First-principles data

NiRh2 (Immm) by HSE12s => calculated electronic band gap 0.00 eV
LiScPtSn (F-43m) by PBEsol on HSE06 bands + SOC => one-third of the trace of the electron mobility tensor at 300 K 21.43 cm² V⁻¹ s⁻¹, mean μe in the strained plane at 300 K 21.43 cm² V⁻¹ s⁻¹, μe,⊥(300 K) along the strain-plane normal 21.43 cm² V⁻¹ s⁻¹, μp at 300 K (isotropic average) 164.4 cm² V⁻¹ s⁻¹, average μh in the strain plane at 300 K 164.4 cm² V⁻¹ s⁻¹, hole mobility perpendicular to the strained plane at 300 K 164.4 cm² V⁻¹ s⁻¹
ordered Cd₀.₂₅Zn₀.₇₅S (Amm2), lattice parameters set to MgZn₃S₄ values by GGA-PBEsol => calculated minimum direct band gap 1.691 eV [experiment: Cd0.25Zn0.75S (alloy, P63mc): band gap = 3.2 eV (film, optical absorption)]
Sr4S3Se (Pm-3m) by r²SCAN => effective mass of electrons 0.41 m_e